DFT results

Within r2SCAN+D4, 3R-MoS2 (R3m) is found to have an average volume per atom of 18.1 Å³ per atom. In experiments on MoS2 (R3m), the volume is 17.61 Å³/atom (diffraction). Se8S (C2, #5) was studied in r2SCAN+rVV10, where its average volume per atom equals 26.7 Å³ per atom. Hf2SnN MAX phase (P63/mmc) was studied in r2SCAN, where its average volume per atom equals 16.6 Å³ per atom. Within r2SCAN+rVV10, Sr24MoSi7O8 (Pm) is found to have an average volume per atom of 25.7 Å³ per atom.